PET-OMat-S (machine-learned potential) predicts that Al$_{5}$InAs$_{6}$ (P$\bar{3}$1m) (uniaxially strained by -3% along [1$\bar{1}$00]) has a volume of 19.4 Å³/atom. vdW-DF2 gives cubic TiS2 (Fd-3m) a volume of 21.1 Å³/atom. As measured, TiS2 (C2/m) has a volume of 39.12 Å³/atom (diffraction). PET-OMat-S (machine-learned potential) predicts that Ca$_{2}$AgPtIn$_{4}$ (Amm2) has a volume of 24.1 Å³/atom. optB88-vdW predicts that wurtzite CdTe has a volume of 36.6 Å³/atom. Measurements on CdTe (F-43m) find a volume of 34.01 Å³/atom (diffraction). PBEsol+D3(BJ) gives LiIn$_{2}$SbTe$_{2}$ (I$\bar{4}$m2) (-1.5% (110) biaxial strain) a volume of 31.0 Å³/atom. OFR2 gives Mg5ZnO6 (R32) (+0.5% biaxial strain in the (0001) plane) a volume of 11.1 Å³/atom. r2SCAN meta-GGA gives Ga5As4Bi (Imm2) a volume of 24.4 Å³/atom. OFR2 predicts that pyrite-type TiO2 (Pa-3) has a volume of 9.5 Å³/atom. As measured, TiO2 (P42/mnm) has a volume of 10.39 Å³/atom (300 K, diffraction). SevenNet-0 (machine-learned potential) gives TiV$_{5}$C$_{3}$ (R3) a volume of 11.3 Å³/atom. GGA-PBEsol predicts that CsAuHgTe$_{2}$ (Cmme) has a volume of 35.9 Å³/atom. DFT-LDA predicts that AlB2-type ZrB$_{2}$ (P6/mmm) has a volume of 9.9 Å³/atom. As measured, ZrB2 (P6/mmm) has a volume of 10.18 Å³/atom (diffraction). SevenNet-l3i5+D3(BJ) (machine-learned potential) predicts that GaAsSiTe (P3m1) has a volume of 25.6 Å³/atom. r2SCAN meta-GGA predicts that MgO (P4$_{2}$/mnm) has a volume of 12.3 Å³/atom. Experiment gives MgO (Fm-3m) a volume of 9.28 Å³/atom (77 K, diffraction). GFN1-xTB (tight binding) gives Ga2Al2P3Sb (P3m1) a volume of 23.0 Å³/atom. PET-OMat-S+D3(BJ) (machine-learned potential) predicts that CaSiN$_{2}$ (I$\bar{4}$2d) (P = 15 GPa) has a volume of 10.8 Å³/atom. Experimentally, CaSiN2 (Pbca) at ambient pressure has a volume of 12.11 Å³/atom (150 K, diffraction). HSE06 hybrid DFT predicts that La2RhTe (R-3m) has a volume of 30.1 Å³/atom.